First-principles data

compound & symmetry & case & theory & remark & result & lab value \\
\hline
Rb₂NaMgF₆ & Fm3̄m, no. 225 & - & HSE06 & - & E_form -2.67 eV atom⁻¹ & - \\
BaSrCa₂P₂O & I4mm, no. 107 & - & PBEsol & - & volume 23.9 Å³/atom & - \\
MnAu2Ga & Fm-3m & -1.2% uniaxial strain along [110] & r2SCAN & without LO-TO splitting & highest phonon wavenumber at q = 0 (without LO–TO splitting) 168 cm⁻¹ & - \\
Al5PAs4 & I-4m2 & - & r2SCAN & - & reciprocal of the direction-averaged inverse hole effective mass 0.287 mₑ & - \\
LiInSb & P-3m1 & - & PBEsol & without LO-TO splitting & highest phonon wavenumber at q = 0 (without LO–TO splitting) 306 cm⁻¹ & - \\
NiPt & P4/mmm & on the lattice of RuPt & r2SCAN & - & mean density of states in a window of roughly ±0.2 eV centred on E_F 1.169 states/eV per atom; ⟨v_F⟩ 3.684 10⁵ m/s; spin polarization ratio near the Fermi energy -68.08 %; largest single-site spin moment (m_max) 1.036 μB & unstrained Ni0.5Pt0.5 (alloy, Fm-3m): ordered moment 0.28 μB (for Ni, magnetic diffuse neutron scattering) \\
Ce2TiAlO6 & R-3 & - & LDA & - & largest single-site spin moment (m_max) 1.039 μB & - \\
Cu₂ZnZrS₂Te₂ & Fmm2, no. 42 & at 4 GPa & r²SCAN+SOC & - & volume 21.6 Å³/atom & - \\
AgPN₂ & I4̄2d, no. 122 & at 4 GPa & PBEsol & - & volume 10.7 Å³/atom & - \\
CsNbS₂ & P6̄m2, no. 187 & - & PET-MAD-S 1.6 (machine-learned potential) & - & C44 34.27 GPa; Poisson's ratio from the Hill-averaged bulk and shear moduli 0.253; isotropic aggregate V_P 5.045 km/s; polycrystalline shear wave velocity 2.900 km/s; Debye temperature from elastic constants 339.1 K & - \\
SrCuO₆I & P312, no. 149 & - & optB88-vdW+U & - & largest single-site spin moment (m_max) 0.901 μB & - \\
Ge3S2Se & Cmcm & - & r²SCAN+rVV10 & doubtful: the gap is so narrow that the bands may be inverted & conduction-band effective mass 0.13 mₑ & - \\
Mg2AuAg & P4/mmm & - & mBEEF & - & calculated band gap 0.00 eV & - \\
IrCd₂ & Fm3̄m, no. 225 & - & vdW-DF-C09 & - & mean density of states in a window of roughly ±0.2 eV centred on E_F 0.394 states/eV per atom; ⟨v_F⟩ 6.468 10⁵ m/s & - \\
K₃Ta₂AsO₉ & P3̄m1, no. 164 & - & MACE-MPA-0 (machine-learned potential) & - & E_form -2.34 eV atom⁻¹ & - \\
PoGa₂S₄ & I4/m, no. 87 & - & r2SCAN & - & wavenumber of the lowest-lying optical phonon at the Brillouin zone centre (negative if imaginary) 94.36 cm⁻¹; average high-frequency dielectric constant 6.592; long-wavelength refractive index n_∞ averaged over polarisation directions 2.567; extraordinary minus ordinary refractive index -0.357 & - \\